Calculations on Nb2Ru3HfN6 (P3m1) with MACE-MPA-0 (machine-learned potential) (remark: doubtful: it relaxed to a cell whose proportions differ from the given one's by over 8%) yield a lowest optical phonon at the zone centre (negative if imaginary) of -87.36 cm⁻¹.

Calculations on Ga3Li (Pm-3m) with PBEsol+D3(BJ) yield a lowest optical phonon at the zone centre (negative if imaginary) of 105.8 cm⁻¹.

With r2SCAN meta-GGA, we obtain for a sheet of Ge2SSe (+1% biaxial strain in its plane) (remark: doubtful: it relaxed to a cell whose proportions differ from the given one's by over 8%) a lowest optical phonon at the zone centre (negative if imaginary) of 40.12 cm⁻¹.

Calculations on Ni3Co3Pt2 (P4mm) with SevenNet-l3i5 (machine-learned potential) yield a lowest optical phonon at the zone centre (negative if imaginary) of 94.61 cm⁻¹.

With PET-OMAD-S (machine-learned potential), we obtain for AgHg2GaS4 (Pmn21) a lowest optical phonon at the zone centre (negative if imaginary) of 21.84 cm⁻¹.

Calculations on W2CGe (P63/mmc) with MACE-MPA-0 (machine-learned potential) yield a lowest optical phonon at the zone centre (negative if imaginary) of 46.60 cm⁻¹.

Calculations on MoWS6 (Amm2) with DFT (PBEsol) yield a lowest optical phonon at the zone centre (negative if imaginary) of -71.80 cm⁻¹.

With PET-OMat-S (machine-learned potential), we obtain for zinc silicon nitride (ZnSiN2) (P3m1) (+1.5% biaxial strain in the (0001) plane) a lowest optical phonon at the zone centre (negative if imaginary) of 182.7 cm⁻¹.

With MACE-MPA-0 (machine-learned potential), we obtain for MoHf2N3 (I4/mmm) a lowest optical phonon at the zone centre (negative if imaginary) of 40.80 cm⁻¹.

Calculations on zinc-blende gallium arsenide (F-43m) (-1.5% uniaxial strain along [111]) with GFN1-xTB (tight binding) yield a lowest optical phonon at the zone centre (negative if imaginary) of 213.7 cm⁻¹.

With SevenNet-0+D3(BJ) (machine-learned potential), we obtain for arsenic triiodide (AsI3) (R-3) (at 2 GPa) a lowest optical phonon at the zone centre (negative if imaginary) of 40.11 cm⁻¹.

Calculations on tausonite (strontium titanate) with DFT (PBE) yield a lowest optical phonon at the zone centre (negative if imaginary) of -131.0 cm⁻¹ and a mean electronic relative permittivity of 6.336. Experimentally, SrTiO3 (Pm-3m) has an electronic permittivity of 5.1 (cubic perovskite, single crystal, ellipsometry).

Calculations on Ga5InSb2As4 (Pm) with PET-OMAD-S (machine-learned potential) yield a lowest optical phonon at the zone centre (negative if imaginary) of 34.23 cm⁻¹.

With PET-OMat-S (machine-learned potential), we obtain for In5B2P4As3 (R3m) a lowest optical phonon at the zone centre (negative if imaginary) of 28.13 cm⁻¹.

With PBE+D3(BJ), we obtain for epsilon-InSe (P-6m2) (-0.8% biaxial strain in the (0001) plane) a lowest optical phonon at the zone centre (negative if imaginary) of 14.53 cm⁻¹.

Calculations on GaNO4 (I-4) with DFT (PBEsol) yield a lowest optical phonon at the zone centre (negative if imaginary) of 159.6 cm⁻¹ and a mean electronic relative permittivity of 3.130.

Calculations on Al2MgCGe (P3m1) with PET-OMAD-S (machine-learned potential) yield a lowest optical phonon at the zone centre (negative if imaginary) of 170.2 cm⁻¹.

With DFT (PBEsol), we obtain for AlPd2Mn (Fm-3m) (on the lattice of MnCu2Al) a lowest optical phonon at the zone centre (negative if imaginary) of 171.1 cm⁻¹.

With DFT (PBE), we obtain for Pb2TeS (P4/mmm) (+1.8% shear strain between [110] and [001]) a lowest optical phonon at the zone centre (negative if imaginary) of -89.40 cm⁻¹.

Calculations on AgCuCl2 (P3m1) with DFT (PBE) yield a lowest optical phonon at the zone centre (negative if imaginary) of 28.12 cm⁻¹.

With SevenNet-0 (machine-learned potential), we obtain for La3Os4Fe4B6 (Fmm2) a lowest optical phonon at the zone centre (negative if imaginary) of 59.36 cm⁻¹.

With PET-OMat-S (machine-learned potential), we obtain for Au3Ag3Sb2 (P-6m2) a lowest optical phonon at the zone centre (negative if imaginary) of 19.46 cm⁻¹.

With DFT (PBE), we obtain for In2GaNSb2 (P3m1) a lowest optical phonon at the zone centre (negative if imaginary) of 32.61 cm⁻¹.

With DFT (PBE), we obtain for HfZrTi2Se8 (Cmm2) a lowest optical phonon at the zone centre (negative if imaginary) of 22.99 cm⁻¹.